Task: estimate the r²SCAN result for IrAc2Br (R-3m).
Answer: net spin moment 0.00 Bohr magnetons per atom

Q: What does r2SCAN+rVV10 give for SnNa2Se3 (P2_1/c)?
A: The calculated bandgap energy is 1.80 eV.

Q: What does r2SCAN+U+rVV10 give for FeCu5O8 (F-43m)?
A: The modulus of rigidity is 61 GPa and the modulus of elasticity in tension is 165 GPa.

Task: estimate the r2SCAN+rVV10 result for Heusler InCu2Sc (Fm-3m).
Answer: D_calc 7.49 g/cm3, formation energy ΔEcp relative to the most competing phases 8 meV/atom, cohesive energy per atom 4.14 eV atom⁻¹ and DOS at the Fermi level 0.35 per eV per atom

Task: estimate the r²SCAN result for the (001) surface of V3Te2 (I4/mmm).
Answer: E_vac − EF 4.08 eV

Q: What does r2SCAN+rVV10 give for CaLiN (Pnma)?
A: The formation enthalpy is -0.81 eV atom⁻¹.
In the lab, it shows a formation enthalpy of -0.749 eV/atom (powder, high-temperature oxide melt drop solution calorimetry).

Q: What does r²SCAN give for CsB6 (Pm-3m)?
A: The volume is 11.7 Å³/atom.

Q: What does diffusion Monte Carlo on cohesion (with LDA's fixed nodes, against r2SCAN) give for ordered MgSe0.5S0.5 (P-4m2)?
A: The DMC correction to E_coh is -0.05 eV atom⁻¹.

Task: estimate the r²SCAN result for Ca7ZrB6O18 (R-3).
Answer: modulus of rigidity 35 GPa and modulus of elasticity in tension 96 GPa

Q: What does r²SCAN give for a RuSc3Si3(103) slab (Pnma)?
A: The E_surf is 1.66 J/m².

Task: estimate the r²SCAN result for Ho2NiSi (P21/m).
Answer: volume 20.8 Å³/atom

Task: estimate the r²SCAN result for Sn2CuAs3 (Cc).
Answer: formation enthalpy -0.10 eV atom⁻¹

Task: estimate the G0W0@HSE06 result for rubidium pyroselenite (P1).
Answer: lowest direct QP gap from one-shot GW starting from HSE06 6.98 eV and smallest vertical gap relative to the band gap Eg, both from HSE06-based G₀W₀ 0.10 eV

Task: estimate the r²SCAN result for Ca5SeS4 (I4/mmm).
Answer: modulus of rigidity 42 GPa and modulus of elasticity in tension 101 GPa

Q: What does r2SCAN+rVV10 give for BeZnTe2 (I-42d)?
A: The volume is 25.1 Å³/atom.

Task: estimate the r²SCAN result for a rock-salt lanthanum monotelluride(100) slab.
Answer: E_surf 0.42 J/m²